With r²SCAN, we obtain for neutral hydrogen at an interstitial site in ZrSnS4 (Imma, no. 74) (pure-element reservoirs, 24-atom supercell) a formation energy of 0.1 eV.
Calculations on a (001) film of YAs (about 12 Å thick, with La for the outermost Y) with HSE (remark: doubtful: the step to a band edge, which was taken from another method's bands, may not hold here) yield a theoretical band gap of 0.0 eV.
In the lab, MnB (Pnma) shows a = 5.563, b = 2.977, c = 4.147 Å (300 K, diffraction, on the paper's own axes) and a density of 6.37 g/cm³ (X-ray density). With GGA-PBE, we obtain for FeB-type MnB a lattice constant a of 5.441 Å, a lattice constant b of 2.981 Å, a lattice constant c of 4.112 Å, a density of 6.548 g/cm³, a mean distance to the nearest neighbour of 1.982 Å and a shortest distance between two atoms of 1.803 Å.
When CdTe (P63mc) is measured, the band gap is 1.47 eV (film, UV-Vis absorption). Calculations on a hexagonal CdTe(10-10) slab (film thickness 4.0 Å) with HSE06@PBE yield a theoretical smallest direct gap of 2.469 eV.
Calculations on MgCuPI (Pmm2) with PET-MAD-S 1.6 (machine-learned potential) yield a shear modulus (Hill average) of 13.15 GPa, a Young's modulus (Hill average) of 35.46 GPa and a Poisson's ratio (Hill average) of 0.349.
Calculations on a neutral missing tantalum atom in TaSiC2 (R3m, no. 160) (pure-element reservoirs, 28-atom supercell) with r²SCAN yield a formation energy of 3.4 eV.
Calculations on neutral iron on the tin site in L21 TiFe2Sn (periodic cell with 32 atoms) with GGA-PBE (remark: doubtful: the moment doesn't fit the electron count, so bands are partly filled on this k-mesh) yield a net spin moment of the cell of 4.222 μB and a largest spin moment on one atom of 2.810 μB.
With GGA-PBEsol, we obtain for the (010) surface of monoclinic HfO2 (P21/c) (10.3 Å film) an ionization energy of 3.6 eV.
With GGA-PBEsol, we obtain for CuInW2O8 (C2/c, no. 15) a theoretical band gap of 0.7 eV.
Calculations on a SnSiO4(0 1 0) slab (Cmmm, no. 65) (film thickness 12.8 Å) with PET-OMAD-S+D3(BJ) (machine-learned potential) yield a surface energy of 1.6 J/m².
With PET-MAD-S 1.6 (machine-learned potential), we obtain for an In5P2Sb3(1 0 0) slab (Imm2, no. 44) (film thickness 4.4 Å) a surface energy of 0.4 J/m².
With GGA-PBEsol, we obtain for a (10-10) slab of Ti (~13 Å thick) a density of states within about 0.2 eV of the Fermi level of 1.252 states/eV per atom.
Calculations on a (110) slab of ScInN2 (~9 Å slab cut parallel to {100} of the cubic parent structure, with Al occupying the outermost Sc sites) with GGA-PBEsol yield an electron affinity of 4.2 eV.
With GGA-PBEsol, we obtain for Sr4TeS3 (Pm-3m, no. 221) an electron effective mass of 0.37 electron masses.
As measured, Sb2Se3 (Pnma) has an electron affinity of 4.15 eV. With PBEsol+D3(BJ), we obtain for a sheet of Sb2Se3 (Pnma) (1 layer) an electron affinity of 4.4 eV.
Experiment gives bulk GaPO4 (P3121) a band gap of 7.1 eV. Calculations on the (110) surface of GaPO4 (C2221) (14.5 Å film) with HSE06@PBE yield a theoretical smallest direct gap of 6.420 eV.
With GGA-PBE, we obtain for In substituting for Hg in SrHg (Pm-3m) (1 in 16) a density of states within about 0.4 eV of the Fermi level of 0.693 states/eV per atom.
With r²SCAN, we obtain for Ti4AuZn (C2/m, no. 12) a density of states within about 0.4 eV of the Fermi level of 0.636 states/eV per atom.
With GGA-PBEsol, we obtain for Na6B2Se5S (P1, no. 1) an energy of mixing from Na3BS3 and Na3BSe3 in the C2/c structure of 0.886 meV/atom.
Calculations on a SnSi2Ge3(11-20) slab (P3m1, no. 156) (H-capped slab of thickness 6.1 Å) with GGA-PBEsol yield a surface energy relative to the bulk and H2 molecules of 0.272 J/m².
Calculations on a neutral O vacancy (site 1 of 4) in Te6O11Br2 (Cmcm) (38-atom cell, from the pure elements) with SevenNet-0+D3(BJ) (machine-learned potential) yield a formation energy of 2.4 eV.
Calculations on the (001) surface of PaC2 (I4/mmm) (12.2 Å film) with r²SCAN yield a density of states within about 0.2 eV of the Fermi level of 0.910 states/eV per atom.
Calculations on Pb3Sn2SeTe4 (I4mm, no. 107) with r²SCAN (remark: doubtful: the gap is so narrow that the bands may be inverted) yield a hole mass (harmonic mean over directions) of 0.079 m_e.
With LDA, we obtain for the (10-10) surface of wurtzite AlAs (P63mc) (13.9 Å film) a surface energy of 0.8 J/m².
Calculations on Ba3SrTaNbO9 (P3m1) with GGA-PBE (remark: doubtful) yield a hole mass (harmonic mean over directions) of 1.809 m_e.
Calculations on a Pb4SnSe5(11-20) slab (R-3m, no. 166) (film thickness 8.7 Å) with PET-MAD-S 1.6 (machine-learned potential) yield a surface energy of 0.3 J/m².
With EAM (force field), we obtain for PtCoCu6 (P4/mmm, no. 123) a volume of 12 Å³ per atom.
With HSE06@PBE, we obtain for a delafossite AgAlO2(11-20) slab (R-3m, no. 166) (film thickness 7.2 Å) an electron affinity of 3.4 eV.
With LDA, we obtain for a carbon dopant on an arsenic site in zinc-blende GaAs (F-43m, no. 216) (sublattice concentration 1/16) (remark: doubtful: it includes the strain energy of another functional's geometry) a substitution energy of 2.4 eV.
With HSE06@PBE, we obtain for SrF2 (Pnma) a theoretical band gap of 9.5 eV.
With vdW-DF, we obtain for an aluminum dopant on an indium site (next to 3 In and 11 Li) in Li5In4 (P-3m1, no. 164) (sublattice concentration 1/16) a density of states within about 0.4 eV of the Fermi level of 0.173 states/eV per atom.
With r²SCAN, we obtain for a VCo2NiSi2(0 1 0) slab (P21/m, no. 11) (film thickness 3.5 Å) a work function of 4.7 eV.